Crystal & Space group & measured & Theory & Volume per atom [Å³ per atom] \\
\hline
monoclinic K2TeS3 (potassium trithiotellurite) & Cc & K2TeS3 (P21/c): volume 31.75 Å³/atom (293 K, diffraction) & DFT-PBEsol & 30.1 \\